DFT results

Formula; Space group; System; Functional; Remark; Result; experiment
BaAg2SnS2Se2; C2; +2% biaxial strain in the (001) plane; PBEsol; -; lowest Γ-point phonon frequency excluding acoustic modes (imaginary reported as negative) 32.95 1/cm; -
η-AuSn4; Ccce; -1.6% uniaxial strain along [001]; r2SCAN; without LO-TO splitting; ω_max(Γ) 138 1/cm; -
monoclinic Cu4SnPbTe6; Cm; -; PBEsol; -; "density of electronic states g(E) within roughly 0.4 eV on either side of the Fermi level 0.381 states/eV per atom; Hill-averaged shear modulus GH 16.85 GPa; aggregate Young's modulus Y (VRH) 45.63 GPa; highest Gamma-point phonon wavenumber of the calculated cell 186.3 1/cm; mixing enthalpy with respect to Imm2 Cu2SnTe3 and Imm2 Cu2PbTe3 -1.043 meV atom⁻¹; Poisson's ratio νH in the Hill approximation 0.354"; -
scheelite-type scandium vanadate; I41/a; -; HSE06; without LO-TO splitting; ω_max(Γ) 868 1/cm; highest zone-centre phonon = 826.1 cm⁻¹ (powder, Raman)
orthorhombic CoNi3Cu2Sn2; Fmmm; -; HSE06; -; volume 13 Å³ per atom; -
Na2SnH6; Fm-3m; -; PBEsol; -; "Hill-averaged shear modulus GH 4.08 GPa; aggregate Young's modulus Y (VRH) 11.42 GPa; second-order elastic constant C11 20.55 GPa; second-order elastic constant C12 18.50 GPa; second-order elastic constant C44 9.24 GPa; Poisson's ratio νH in the Hill approximation 0.401"; -
orthorhombic MgZn3STe3; Pmm2; -; MGGAC; -; electron effective mass m* 0.25 m_0; -
monoclinic Ba3La3AlGa2Si3; C2; -; HSE06; -; theoretical Eg 0.0 eV; -
tetragonal Rh2PdZn3; P4/mmm; -; vdW-DF2; -; E_f -0.4 eV atom⁻¹; -
IrRh7; Fm-3m; -; r2SCAN; -; lowest Γ-point phonon frequency excluding acoustic modes (imaginary reported as negative) 120.5 1/cm; -
cubic Cs2NaAlBr6; Fm-3m; -; HSE06; without LO-TO splitting; ω_max(Γ) 277 1/cm; -
AuGa5Te8; P-42m; -; r2SCAN; without LO-TO splitting; ω_max(Γ) 233 1/cm; -
tetragonal CuInCl4; I-4; -; r²SCAN+D3(BJ)+SOC; -; electron effective mass m* 0.48 m_0; -
trigonal Ru3As2; P-3m1; -; r2SCAN; -; density of electronic states g(E) within roughly 0.2 eV on either side of the Fermi level 0.569 states/eV per atom; -
cubic BaSn3Te4; Pm-3m; -; M08-HX; -; theoretical Eg 3.0 eV; -
cubic Ti6PtAu; Pm-3; -; MS-B86bl; -; volume 16 Å³ per atom; -